{"compound": "Rb3LaBr6", "space_group": "No. 167", "method": "PBE", "magnetic moment per atom [μB/atom]": 0.00}
{"compound": "brownmillerite Sr2Fe2O5", "space_group": "No. 46", "experiment": "Sr2Fe2O5 (Ima2): band gap = 2.0 eV (film, optical transmission edge)", "method": "PBE", "theoretical min. direct gap [eV]": 0.44}
{"compound": "Cs3CoO3(O3)", "space_group": "No. 46", "method": "r²SCAN+U", "maximum local moment m_max [μB]": 2.83, "saturation magnetic polarisation Js [T]": 0.00, "E(lowest non-FM order) − E(FM) [meV per magnetic atom]": -252.6}
{"compound": "PrRu4Si2", "space_group": "Cmmm", "system": "no spin", "method": "PBE", "density ρ [g/cm^3]": 8.77, "electronic DOS g(EF) [per eV per atom]": 0.91}
{"compound": "Rb3VCl5", "space_group": "No. 11", "method": "r²SCAN+rVV10", "density ρ [g/cm^3]": 3.24, "decomposition energy ΔEd (compound minus competing phases) [meV atom⁻¹]": 38, "cohesive energy [eV per atom]": 3.67}
{"compound": "Th3IrAs2", "space_group": "No. 129", "method": "r²SCAN", "theoretical electronic band gap [eV]": 0.00}
{"compound": "Cs4RbPtAu3", "space_group": "No. 194", "method": "PBE", "mean atomic volume [A^3/atom]": 47.9}
{"compound": "CuCoSe2Br4", "space_group": "C2", "method": "HSE06", "theoretical min. direct gap [eV]": 1.24}
{"compound": "LiMn2NI2", "space_group": "I4mm", "method": "r²SCAN", "ΔEf [eV per atom]": -0.73}
{"compound": "Ba3CoO5", "space_group": "No. 140", "method": "r²SCAN+U", "mean atomic volume [A^3/atom]": 17.2}
{"compound": "LiBF4", "space_group": "Cmcm", "method": "r²SCAN", "electronic dielectric permittivity εel (r2SCAN meta-GGA)": 1.79}
{"compound": "RePtB2", "space_group": "No. 166", "method": "PBE", "magnetic moment per atom [μB/atom]": 0.00}
{"compound": "Sr2AuTaO6", "space_group": "I4/m", "method": "r²SCAN", "magnetic moment per atom [μB/atom]": 0.00}
{"compound": "BaAlGeH", "space_group": "No. 156", "method": "DD-r²SCANH with spin-orbit coupling", "theoretical electronic band gap [eV]": 1.27}
{"compound": "BaPb2F6", "space_group": "No. 164", "method": "r²SCAN", "modulus of rigidity [GPa]": 24, "Young's modulus (Y) [GPa]": 65}
{"compound": "Cu2HfCl4F2", "space_group": "No. 69", "method": "r²SCAN+rVV10", "mean atomic volume [A^3/atom]": 22.8}
{"compound": "half-Heusler LiMgSb", "method": "HSE06", "theoretical electronic band gap [eV]": 1.67}
{"compound": "scheelite-type NaCeMo2O8", "space_group": "No. 82", "method": "r²SCAN", "modulus of rigidity [GPa]": 33, "Young's modulus (Y) [GPa]": 87}
{"compound": "MnAlF5", "space_group": "No. 63", "experiment": "volume = 12.03 Å³/atom (diffraction)", "method": "r²SCAN+U+rVV10", "mean atomic volume [A^3/atom]": 11.9}
{"compound": "Eu3(AsO4)2", "space_group": "No. 166", "method": "r²SCAN", "remark": "the magnetic order is undecided", "maximum local moment m_max [μB]": 6.81, "saturation magnetic polarisation Js [T]": 1.36, "abs((N_↑ − N_↓)/(N_↑ + N_↓)) at EF [%]": 97, "E(lowest non-FM order) − E(FM) [meV per magnetic atom]": 2}
{"compound": "ZnNiO2", "space_group": "No. 166", "method": "HSE06", "redshift of the HSE06 gap Eg upon FM alignment of the moments [eV]": 0.26, "HSE06 band gap Eg for ferromagnetic ordering [eV]": 3.06}
{"compound": "Ca2GeSiN4", "space_group": "No. 82", "method": "HSE06", "magnetic moment per atom [μB/atom]": 0.00}
{"compound": "KBaP", "space_group": "No. 216", "method": "r²SCAN+rVV10", "mean atomic volume [A^3/atom]": 36.5}
{"compound": "Cs2Zn3TeS3", "space_group": "No. 14", "method": "HSEsol", "ΔEf [eV per atom]": -1.04}
{"compound": "LiCaUF8", "space_group": "I-4", "method": "r²SCAN", "remark": "the magnetic order is undecided", "magnetic moment per atom [μB/atom]": 0.09}
{"compound": "FeHfF6", "space_group": "P-1", "method": "r²SCAN", "theoretical electronic band gap [eV]": 1.24}
{"compound": "IrVO4", "space_group": "No. 4", "method": "r²SCAN", "density ρ [g/cm^3]": 8.37, "cohesive energy [eV per atom]": 5.65, "electronic DOS g(EF) [per eV per atom]": 0.06}
{"compound": "ThPdGe", "space_group": "P63mc", "method": "r²SCAN", "ΔEf [eV per atom]": -1.00}
{"compound": "FeSnF6", "space_group": "No. 2", "method": "r²SCAN+U", "ΔEf [eV per atom]": -2.68}
{"compound": "CsSnCl3", "space_group": "R3m", "experiment": "CsSnCl3 (monoclinic, P21/c): density = 3.46 g/cm³ (single crystal, X-ray density)", "method": "r²SCAN+rVV10", "density ρ [g/cm^3]": 3.50, "cohesive energy [eV per atom]": 3.33}
{"compound": "LaScS3", "space_group": "Pnma", "method": "PBE", "mean atomic volume [A^3/atom]": 21.7}
{"compound": "BaSi5PN9", "space_group": "No. 8", "method": "r²SCAN", "density ρ [g/cm^3]": 3.84, "decomposition energy ΔEd (compound minus competing phases) [meV atom⁻¹]": 28, "cohesive energy [eV per atom]": 5.73}